DFT results

Within DFT (r2SCAN), triclinic Na$_5$Ir$_2$HF$_{12}$ (space group #1) is found to have a cell volume per atom of 12.8 Å³/atom.
Within DFT (r2SCAN), KNaB2O4 (space group C2) is found to have a cell volume per atom of 12.5 Å³/atom.
wurtzite BAs (space group P63mc) was studied in DFT (r2SCAN), where its cell volume per atom equals 13.7 Å³/atom. In experiments on BAs (F-43m), the volume is 13.63 Å³/atom (diffraction).
orthorhombic TlAgTe (space group #62) was studied in DFT (PBEsol), where its cell volume per atom equals 26.8 Å³/atom. In the lab, it shows a volume of 27.63 Å³/atom (diffraction).
Within r2SCAN+rVV10, tetragonal KTlCl$_4$ (space group #88) is found to have a cell volume per atom of 29.5 Å³/atom. Experiment gives it a volume of 30.33 Å³/atom (diffraction).
LaSbTe (space group P4/nmm) was studied in DFT (r2SCAN), where its cell volume per atom equals 31.6 Å³/atom.
SnGeS2 (space group Pmc21) was studied in hybrid DFT (HSE06), where its cell volume per atom equals 23.3 Å³/atom.
Within DFT (PBEsol), SnPO3F (space group P1) is found to have a cell volume per atom of 16.8 Å³/atom. Measurements on SnPO3F (P21/c) find a volume of 14.88 Å³/atom (diffraction).